DFT results

Sr$_{2}$TiO$_{3}$F$_{2}$ (P4/nmm, no. 129), (100) face, 7.5 Å thin film; r2SCAN+D3(BJ); calculated bandgap: 3.72 eV; vs lab value: bulk Sr2TiO3F2 (P4/nmm): band gap 3.36 eV (powder, 295 K, diffuse reflectance)
Se$_{4}$TeO (C2, no. 5); r2SCAN+rVV10; atomic volume: 26.7 Å3/atom
intermetallic Mo$_{4}$Mn$_{5}$CrFe$_{2}$ (C2/m, no. 12); HSE06 (remark: doubtful: it includes the strain energy of another functional's geometry); enthalpy of formation: 1.26 eV per atom
Pb$_{2}$SnSSe$_{2}$ (Imm2, no. 44); PET-OMAD-S (machine-learned potential); B$_{0}$: 51 GPa
intermetallic RuNiGaAl (Pmmm, no. 47); r2SCAN; enthalpy of formation: -0.59 eV per atom
NiPd$_{5}$C$_{2}$ (nickel palladium carbide) (C2, no. 5); HSE06; calculated bandgap: 0.00 eV
La$_{3}$AuGa$_{3}$Ge$_{2}$ (lanthanum gold gallium germanide) (P$\bar{6}$2m, no. 189), (10$\bar{1}$0) face, 18.9 Å thin film; vdW-DF2; electronic density of states near the Fermi level (within about 0.2 eV): 0.510 states/eV per atom
intermetallic V$_{5}$Ru$_{2}$Fe (I4/mmm, no. 139); PBEsol; B$_{0}$: 256 GPa